First-principles data

Q: What does DFT-LDA give for a 2D sheet of InS (space group R3m) (1 monolayer)?
A: The calculated smallest direct gap is 1.761 eV.
Experimentally, bulk InS (orthorhombic, Pnnm) has a smallest direct gap of 2.58 eV (single crystal, 10 K, optical absorption).